{"compound": "CuAu-ordered InGaP2", "system": "Si_{In} defect, doped with 25% silicon", "method": "DFT (PBEsol)", "a-axis length [Å]": 3.933, "cell length c [Å]": 5.662, "mean distance between the dopant and its 4 nearest neighbours [Å]": 2.339, "relative variation of the volume per atom [%]": -3.242}
{"compound": "C15 Cr2Nb", "method": "DFT (PBEsol)", "a-axis length [Å]": 6.864, "experiment": "a = 6.99 Å (MgCu2 type)"}
{"compound": "B3PN2", "space_group": "Cmc2_1, no. 36", "system": "Si_{B} defect (4-fold site), doped with 16.7% silicon", "method": "r2SCAN meta-GGA", "a-axis length [Å]": 9.179, "b lattice parameter [Å]": 4.783, "cell length c [Å]": 4.548, "mean distance between the dopant and its 2 nearest neighbours [Å]": 1.904, "relative variation of the volume per atom [%]": 8.124}
{"compound": "GeO2", "space_group": "I4_1/amd, no. 141", "system": "N_{O} defect, 1 of 20 replaced", "method": "DFT (PBEsol)", "a-axis length [Å]": 3.736, "cell length c [Å]": 9.105, "mean distance between the dopant and its 3 nearest neighbours [Å]": 1.925, "relative variation of the volume per atom [%]": 0.651}
{"compound": "molybdenite (MoS2)", "space_group": "P6_3/mmc, no. 194", "method": "rVV10", "a-axis length [Å]": 3.215, "cell length c [Å]": 12.42, "experiment": "a = 3.159, c = 12.307 Å (2H)"}
{"compound": "aluminum indium oxide AlInO3", "space_group": "P6_3/mmc, no. 194", "method": "DFT (PBEsol)", "a-axis length [Å]": 3.254, "cell length c [Å]": 11.90, "mass density [g/cc]": 5.777, "average nearest-neighbor distance [Å]": 1.940, "minimum interatomic distance [Å]": 1.879}
{"compound": "MgCuAl2", "space_group": "Cmcm", "method": "DFT (PBEsol)", "a-axis length [Å]": 3.984, "b lattice parameter [Å]": 9.230, "cell length c [Å]": 7.048, "mass density [g/cc]": 3.635, "average nearest-neighbor distance [Å]": 2.521, "minimum interatomic distance [Å]": 2.486, "experiment": "a = 4.012, b = 9.265, c = 7.124 Å (diffraction, on the paper's own axes)"}
{"compound": "iridium sulfide IrS2", "space_group": "Pa-3, no. 205", "method": "DFT (PBEsol)", "a-axis length [Å]": 5.672, "mass density [g/cc]": 9.329, "average nearest-neighbor distance [Å]": 2.341, "minimum interatomic distance [Å]": 2.341, "experiment": "IrS2 (Pnma): density 8.43 g/cm³ (300 K)"}
{"compound": "B6P5N", "space_group": "Cm, no. 8", "system": "Si_{B} defect (site 4 of 4), 1 of 24 replaced", "method": "r2SCAN meta-GGA", "a-axis length [Å]": 5.408, "b lattice parameter [Å]": 9.377, "cell length c [Å]": 5.397, "average distance from the impurity site to its closest neighbour [Å]": 1.834, "relative variation of the volume per atom [%]": 1.846}
{"compound": "SiC", "space_group": "Cm, no. 8", "system": "N_{C} defect (next to 2 C and 2 Si), 1 of 15 replaced", "method": "DFT (PBE)", "a-axis length [Å]": 10.44, "b lattice parameter [Å]": 3.127, "cell length c [Å]": 7.751, "mean distance between the dopant and its 4 nearest neighbours [Å]": 2.146, "relative variation of the volume per atom [%]": 2.469}
{"compound": "Pd", "space_group": "Fm-3m, no. 225", "system": "Ag_{Pd} defect, 1 of 27 replaced", "method": "DFT (PBE)", "a-axis length [Å]": 3.946, "mean distance between the dopant and its 12 nearest neighbours [Å]": 2.797, "relative variation of the volume per atom [%]": 0.532}
{"compound": "Co-Cu-Al compound CoCuAl", "space_group": "F-43m, no. 216", "system": "Ni_{Co} defect, 1 of 8 replaced", "method": "DFT (PBEsol)", "a-axis length [Å]": 5.470, "mean distance between the dopant and its 4 nearest neighbours [Å]": 2.375, "relative variation of the volume per atom [%]": 0.294}